Computed values

Calculations on Ti3Lu4O12 [R-3] (-3% biaxial strain parallel to (0001)) with DFT-r2SCAN yield a volume of 10.9 Å3/atom.
Calculations on Au3CsSe2 [P-3m1] (-1.5% biaxial strain parallel to (10-10)) with MACE-MPA-0+D3(BJ) (machine-learned potential) yield a volume of 29.1 Å3/atom. Experiment gives unstrained Au3CsSe2 (P-3m1) a volume of 29.64 Å³/atom (diffraction).
Calculations on Y3Si6N11 [P4bm] (uniaxial strain ε = -2% along [001]) with DFT-PBE yield a volume of 11.9 Å3/atom.
Calculations on TiK4Se4 [P-43m] with DFT-PBEsol yield a volume of 31.9 Å3/atom.
With DFT-PBE, we obtain for zinc-blende CdSe [F-43m] a volume of 29.8 Å3/atom. In experiments on CdSe (P63mc), the volume is 28.05 Å³/atom (diffraction).
With CHGNet 0.3.0 (machine-learned potential), we obtain for SnCuNi2 [Amm2] (pressurized to 1.5 GPa) a volume of 13.2 Å3/atom. When SnCuNi2 (Fm-3m) at ambient pressure is measured, the volume is 13.05 Å³/atom (diffraction).
With DFT-PBEsol, we obtain for LiInRbKCl6 [F-43m] a volume of 25.4 Å3/atom.
With SevenNet-l3i5 (machine-learned potential), we obtain for NbTeF2 [P4/mmm] a volume of 23.3 Å3/atom.
With DFT-PBEsol, we obtain for B3Sb2As [Imm2] (-1.5% biaxial strain parallel to (001)) a volume of 16.1 Å3/atom.
Calculations on cubic GeTe with DFT-r2SCAN yield a volume of 26.6 Å3/atom. Experimentally, it has a volume of 27.16 Å³/atom (diffraction).
With DFT-PBEsol, we obtain for PbFCl-type SrFCl a volume of 19.4 Å3/atom. Experimentally, SrFCl (P4/nmm) has a volume of 19.74 Å³/atom (diffraction).
With revPBE+D3(BJ), we obtain for Ag2Ba2CSe [P-6m2] a volume of 24.7 Å3/atom.
Calculations on MgZn3O4 [I-42m] (-0.75% biaxial strain in the (100) plane) with DFT-PBE yield a volume of 12.3 Å3/atom.
Calculations on Fe5La3SiO14 [P3] with PBE+U yield a volume of 13.3 Å3/atom.
With DFT-PBEsol, we obtain for AgCs2SbBr6 double perovskite [Fm-3m] (-3% biaxial strain parallel to (001)) a volume of 32.8 Å3/atom.
Calculations on CuLaOSe [P4/nmm] (+1% biaxial strain parallel to (110)) with DFT-PBE yield a volume of 18.6 Å3/atom. In experiments on unstrained CuLaOSe (P4/nmm), the volume is 18.19 Å³/atom (diffraction).
Calculations on lonsdaleite Si with DFT-PBEsol yield a volume of 20.1 Å3/atom. Experimentally, Si (Fd-3m) has a volume of 20.02 Å³/atom (298 K, diffraction).
Calculations on Co3RuSi8 [R-3m] with DFT-r2SCAN yield a volume of 13.1 Å3/atom.
With MACE-MPA-0 (machine-learned potential), we obtain for Ni2PtRuGe4 [Pm] (+2.4% biaxial strain parallel to (001)) a volume of 15.3 Å3/atom.
Calculations on t-ZrO2 (uniaxial strain ε = +1% along [110]) with rigid-ion Morse (force field) (remark: doubtful) yield a volume of 11.1 Å3/atom. In the lab, unstrained ZrO2 (P42/nmc) shows a volume of 11.13 Å³/atom (diffraction).
With CHGNet 0.3.0 (machine-learned potential), we obtain for V3TaO8 [Cmmm] a volume of 10.9 Å3/atom.
With PBEsol+D3(BJ), we obtain for AlGa3Sb4 [Cm] (+1.2% biaxial strain parallel to (001)) a volume of 28.7 Å3/atom.
With PET-OMat-S (machine-learned potential), we obtain for InAlN2 [P3m1] a volume of 13.3 Å3/atom.
With DFT-PBEsol, we obtain for In2YLaO6 [P3m1] a volume of 13.3 Å3/atom.
Calculations on Zr2HfSr3O9 [Cmmm] with DFT-PBEsol yield a volume of 14.0 Å3/atom.
With DFT-r2SCAN, we obtain for CuPt-ordered GaInP2 [R3m] a volume of 23.0 Å3/atom.
Calculations on ZnMgO2 [R-3m] (uniaxial strain ε = +3% along [11-20]) with PET-OMat-S (machine-learned potential) yield a volume of 10.1 Å3/atom.
Calculations on CuLaSrO4 [Cmmm] (-2.4% biaxial strain parallel to (001)) with DFT-PBEsol yield a volume of 12.6 Å3/atom.
Calculations on Nb4TiZrN6 [C2] (+1.6% biaxial strain parallel to (001)) with DFT-PBEsol yield a volume of 10.7 Å3/atom.
Calculations on GaAlSb2 [P3m1] (-1% biaxial strain in the (11-20) plane) with MACE-MPA-0 (machine-learned potential) yield a volume of 29.5 Å3/atom.
With PBE+U, we obtain for BaCuV2F11 [I4/m] a volume of 12.2 Å3/atom.
Calculations on Ta2NbWC3 [R3m] (at 10 GPa) with DFT-PBEsol yield a volume of 11.5 Å3/atom.